[HSE06] Na2PbSnCl6 (space group No. 146): mean atomic volume = 29.7 Å³/atom
[PBEsol+D3] CdHg2ZnTe4 (space group No. 115), -2% biaxial strain parallel to (110): mean atomic volume = 31.1 Å³/atom
[PBEsol] PdCuZn2 (space group No. 123): mean atomic volume = 13.1 Å³/atom
[MACE-MPA-0+D3(BJ) (machine-learned potential)] MgCd3S2Te2 (space group Fmm2): mean atomic volume = 29.2 Å³/atom
[HSE06] Zn4RhNi (space group No. 139): mean atomic volume = 16.0 Å³/atom
[PBEsol] chalcopyrite zinc tin nitride: mean atomic volume = 13.4 Å³/atom
[SCAN] HfAg2In (space group No. 216): mean atomic volume = 18.9 Å³/atom
[PET-OMAD-S (machine-learned potential)] Ti4AlBi (space group No. 12): mean atomic volume = 17.6 Å³/atom
[r2SCAN] Sn3Ge4C (space group No. 156): mean atomic volume = 24.0 Å³/atom
[r2SCAN] CrB-type niobium monoboride, +0.8% biaxial strain parallel to (001): mean atomic volume = 11.6 Å³/atom [experiment: unstrained NbB (Cmcm): volume 11.39 Å³/atom (diffraction)]
[PBEsol] blue gold (AuIn2), uniaxially strained by +1.6% along [111]: mean atomic volume = 23.4 Å³/atom [experiment: unstrained AuIn2 (Fm-3m): volume 22.91 Å³/atom (diffraction)]
[MACE-MPA-0 (machine-learned potential)] MnNi5 (space group Cmmm): mean atomic volume = 11.3 Å³/atom
[r2SCAN] SrSnF6 (space group No. 148): mean atomic volume = 20.4 Å³/atom
[r2SCAN] InGaNAs (space group No. 160), -3% biaxial strain parallel to (0001): mean atomic volume = 18.2 Å³/atom
[SCAN] TiW2Mo2C5 (space group No. 156): mean atomic volume = 10.4 Å³/atom
[r2SCAN+D3(BJ)] Ti2WNbRu4 (space group No. 123): mean atomic volume = 14.7 Å³/atom